In experiments on AgInSe2 (I-42d), the band gap is 1.24 eV (chalcopyrite, direct).
Task: estimate the HSE06 result for chalcopyrite AgInSe₂.
Answer: calculated band gap 0.93 eV

Task: estimate the MGGAC result for Ni₃GaSi₂ in P6/mmm, hexagonal.
Answer: calculated band gap 0.00 eV

In experiments on Ga0.25Al0.75N (alloy, P63mc), the band gap is 5.2 eV (film, doped, 295 K, photoluminescence).
Q: What does ωB97X give for ordered Ga₀.₂₅Al₀.₇₅N in P4̄m2, tetragonal?
A: The calculated band gap is 9.65 eV.

Q: What does N12-SX give for Bi₂ScAlO₆ in R3, rhombohedral?
A: The calculated band gap is 4.34 eV.